Q: What does SevenNet-0 (machine-learned potential) give for the (11-20) surface of AlBN2 (P3m1) (4.3 Å film)?
A: The surface energy σ is 1.33 J/m^2.

Q: What does PBE give for orthorhombic ordered Hf0.5Zr0.25Ti1.25N (No. 38) (remark: doubtful: it includes the strain energy of another functional's geometry)?
A: The alloy formation enthalpy from the Amm2 parent compounds Zr3Ti5N4 and Hf3Ti5N4 is -0.464 meV per atom.

Q: What does MACE-MPA-0 (machine-learned potential) give for monoclinic HfZrO2STe (No. 4)?
A: The polycrystalline transverse sound velocity is 1.942 km/s and the Debye temperature from elastic constants is 255.1 K.

Task: estimate the RPBE result for a (110) slab of tiemannite (HgSe) (11.1 Å film).
Answer: electron affinity χ 4.79 eV

Q: What does PW91 give for a Bi(Si) center (site 1 of 3) in monoclinic SnSi2Ge3 (No. 3) (1 in 8)?
A: The theoretical E_LUMO − E_HOMO is 0.000 eV.

Q: What does PBEsol give for Cd2AsCl (P3m1) (remark: doubtful)?
A: The Hill-averaged shear modulus G_H is 6.90 GPa, the VRH Young's modulus is 19.33 GPa, the C11 is 60.34 GPa, the C12 is 50.69 GPa, the C13 is 18.69 GPa and the C33 is 31.55 GPa.

Task: estimate the PBEsol result for a V(Pt) (q = 0) center in L10 PtFe (32-atom cell) (remark: not the ground state).
Answer: average nearest-neighbor outward relaxation at the defect site -0.051 Å and largest displacement of a host atom 0.056 Å

Task: estimate the PBE result for a (11-20) slab of rhombohedral CdSnPBi (No. 160) (8.9 Å film).
Answer: ionization potential (IP) 4.68 eV

Q: What does PBE give for a Sn(Ti) center in monoclinic ordered Hf1.5Ti0.5N (No. 9) (1 in 6)?
A: The cell length a is 6.390 Å, the b is 10.97 Å, the c is 6.037 Å, the average distance from the dopant site to its 3 nearest neighbors is 2.515 Å and the relative change in mean atomic volume is 1.211 %.

Task: estimate the PBE+D4 result for the (100) surface of InGa2P2As (Imm2) (4.0 Å film).
Answer: ionization potential (IP) 5.49 eV

Task: estimate the PBEsol result for wurtzite SnC (remark: doubtful: it includes the strain energy of another functional's geometry).
Answer: enthalpy of formation 0.76 eV/atom

Task: estimate the PBEsol result for a (001) slab of tetragonal Hf2TiN3 (No. 139) (13.5 Å film).
Answer: vacuum work function 2.49 eV

Q: What does PBEsol give for a thin film exposing the (110) face of InAs (about 9 Å thick)?
A: The electron affinity χ is 4.09 eV.

Task: estimate the optB86b-vdW result for a (010) slab of monoclinic In3PAsSb (No. 8) (4.4 Å film).
Answer: electron affinity χ 3.75 eV

Task: estimate the PBEsol result for the (010) surface of HfO2 (Pca21) (5.0 Å film).
Answer: theoretical smallest valence-to-conduction band gap at the same k-point 3.553 eV
In experiments on bulk HfO2 (phase not stated), the smallest direct gap is 5.9 eV.

Q: What does PBE give for trigonal Ga3PAsSb (No. 156)?
A: The average volume per atom is 24.7 Å3/atom.

Task: estimate the mBJ result for a neutral O interstitial in SnSi3C4 (R3m) (32-atom cell).
Answer: theoretical max. energy gap near E_F 0.887 eV and theoretical E_LUMO − E_HOMO 0.887 eV

Q: What does LDA give for a (100) slab of orthorhombic PtPdGeSi (No. 31) (7.1 Å film)?
A: The vacuum work function is 4.95 eV.

Q: What does PBEsol give for tetragonal Ti2HfCN2 (No. 139)?
A: The cell length a is 3.099 Å and the c is 12.94 Å.

Q: What does TPSS give for a Zr(Ti) center in orthorhombic ScTiN2 (No. 59) (1 in 8)?
A: The N(E) within ~0.4 eV of E_F is 0.289 states/eV per atom.

Q: What does rev-vdW-DF2 give for a two-dimensional structure of orthorhombic ordered W0.5Mo0.5Se2 (No. 51) (1 layer)?
A: The electron affinity χ is 3.91 eV.

Task: estimate the r2SCAN result for hexagonal HfMoN2 (No. 187).
Answer: average volume per atom 12.6 Å3/atom

Q: What does r2SCAN give for a Bi(W) center in monoclinic ordered TaW0.5Mo0.5 (No. 12) (20% Bi)?
A: The N(E) within ~0.4 eV of E_F is 0.675 states/eV per atom.

Task: estimate the HSE06@PBE result for a two-dimensional structure of hexagonal SnSSe (No. 186) (2 layers).
Answer: theoretical band gap E_g 1.49 eV
Experimentally, SnSSe (alloy, P-3m1) has a band gap of 1.59 eV (nanostructure, diffuse reflectance).

Q: What does PBE give for Pt8Ge3Si5 (Pm)?
A: The N(E) within ~0.4 eV of E_F is 0.280 states/eV per atom.

Q: What does r2SCAN give for monoclinic Ni3Sn4 (No. 12)?
A: The average volume per atom is 17.8 Å3/atom.
When it is measured, the volume is 17.86 Å³/atom (diffraction).

Task: estimate the MACE-MPA-0 (machine-learned potential) result for orthorhombic TiTaNbC3 (No. 44).
Answer: enthalpy of formation -0.74 eV/atom

Task: estimate the revPBE result for the (110) surface of Mo (Im-3m) (8.9 Å film) (remark: doubtful: it includes the strain energy of another functional's geometry).
Answer: surface energy σ 2.73 J/m^2
In the lab, Mo (Im-3m) shows a mean surface energy of 1.96 J/m² (solid at melting point).

Q: What does MACE-MPA-0 (machine-learned potential) give for a V(Zn) (q = 0) center (site 2 of 4) in monoclinic ordered Cd0.2Zn0.8O (No. 8) (30-atom cell, from the pure elements)?
A: The energy of formation is 4.99 eV.

Task: estimate the PBEsol result for Si3Ge (P-4m2).
Answer: average volume per atom 20.8 Å3/atom

Task: estimate the PBE result for a thin film exposing the (001) face of FeB (about 7 Å thick, with P for the outermost B).
Answer: net spin moment 0.58 μB/atom

Q: What does PBE+D3(BJ) give for a neutral F interstitial in rutile GeO2 (P42/mnm) (24-atom cell)?
A: The total spin moment per cell is 1 μ_B and the largest local spin magnetic moment μ_spin is 0.695 μ_B.